Tersoff (force field) run on Ge3Si2 in R-3m, rhombohedral, +4.5% equibiaxial strain in (0001) finished: V/N = 23 Å³/atom
OFR2 run on SnCu3 in I4/mmm, tetragonal finished: V/N = 14 Å³/atom; vs experiment: SnCu3 (Cmcm): volume = 14.29 Å³/atom (293 K, diffraction)
rVV10 run on SnTe2 in R-3m, rhombohedral, fixed ZrTe2 cell finished: calculated band gap = 0.0 eV
HSE06 hybrid DFT run on AlGa2As3 in C222, orthorhombic finished: calculated band gap = 1.8 eV